Calculations on Zn4Ga7Al [P-3m1] with r²SCAN yield a V/N of 17 Å3/atom.
Calculations on ZrAgZn17 [R3m] with r²SCAN yield a V/N of 15 Å3/atom.
With r²SCAN, we obtain for Mn₃Co₂RhAs₃ (manganese cobalt rhodium arsenide) [Amm2] a V/N of 14 Å3/atom.
Calculations on Sr₃AlGe₃ (strontium aluminum germanide) [C2/m] with r²SCAN yield a V/N of 27 Å3/atom.
With r²SCAN, we obtain for Pd₈InSi₂ (palladium indium silicide) [C2/m] a V/N of 15 Å3/atom.
With r²SCAN, we obtain for NiAs-type IrSn a V/N of 19 Å3/atom. In experiments on it, the volume is 19.05 Å³/atom (diffraction).
Calculations on MnPdSb₄ (manganese palladium antimonide) [P2/m] with r²SCAN yield a V/N of 24 Å3/atom.
With r2SCAN+U+rVV10, we obtain for MnNBr₃ [C2/m] a V/N of 32 Å3/atom.
Calculations on 2H-CrS2 [P63/mmc] with r2SCAN+rVV10 yield a V/N of 17 Å3/atom.
Calculations on BePo [P6₃mc] with r2SCAN+rVV10 yield a V/N of 25 Å3/atom.
With r2SCAN+rVV10, we obtain for C₁₈H₁₄HgN₄S₂ [P1̄] a V/N of 10 Å3/atom.
Calculations on intermetallic Pd₂AuGa [P4/mmm] with r²SCAN yield a V/N of 15 Å3/atom.
With r²SCAN, we obtain for Ra2YOsO6 [Fm-3m] a V/N of 15 Å3/atom.
Calculations on CaNb₃S₆ (calcium niobium sulfide) [P6₃22] with r²SCAN yield a V/N of 21 Å3/atom.
With r²SCAN, we obtain for intermetallic YAuAl₃ [I4mm] a V/N of 19 Å3/atom.
With r²SCAN, we obtain for EuInGe₂O₇ [C2] a V/N of 14 Å3/atom.
With r²SCAN, we obtain for Y₂TeO₆ [P321] a V/N of 14 Å3/atom. Experimentally, Y2TeO6 (P212121) has a volume of 13.08 Å³/atom (293 K, diffraction).
With r2SCAN+rVV10, we obtain for Bi₂Te (bismuth telluride) [P3̄m1] a V/N of 35 Å3/atom.
With r²SCAN, we obtain for LiBeB14 [Imma] a V/N of 7 Å3/atom.
Calculations on YMg₁₄Si (yttrium magnesium silicide) [Amm2] with r²SCAN yield a V/N of 22 Å3/atom.
With r2SCAN+rVV10, we obtain for Y₄BiP₂ (yttrium bismuth phosphide) [Cmcm] a V/N of 26 Å3/atom.
Calculations on GdDyCu2O2S2 [P4mm] with r²SCAN yield a V/N of 15 Å3/atom.
Calculations on Sc6PtSb2 [P-62m] with r²SCAN yield a V/N of 23 Å3/atom.
Calculations on Ba3GaS4Cl [Pnma] with r2SCAN+rVV10 yield a V/N of 27 Å3/atom. As measured, Ba3GaS4Cl (Pnma) has a volume of 27.44 Å³/atom (153 K, diffraction).
Calculations on KPbSnBr₅ (potassium lead tin bromide) [C2/c] with r2SCAN+rVV10 yield a V/N of 37 Å3/atom.
With r2SCAN+rVV10, we obtain for Ba3Sb2O [Pbam] a V/N of 33 Å3/atom. Measurements on it find a volume of 33.35 Å³/atom (293 K, diffraction).
With r²SCAN, we obtain for intermetallic Mg₄NiGa₃ [Pmm2] a V/N of 18 Å3/atom.
With r²SCAN, we obtain for Sc₃Ag₃Ge₂Si [P6̄2m] a V/N of 18 Å3/atom.
Calculations on La6As3Se2S [C2/m] with r2SCAN+rVV10 yield a V/N of 28 Å3/atom.
With r²SCAN, we obtain for AgGa₂O₂(PO₄) [C2/c] a V/N of 13 Å3/atom.
Calculations on Pr₄N₂Te₃ [Pnma] with r2SCAN+rVV10 yield a V/N of 28 Å3/atom.
With r²SCAN, we obtain for intermetallic Hf₂CuGa₃ [R3̄m] a V/N of 16 Å3/atom.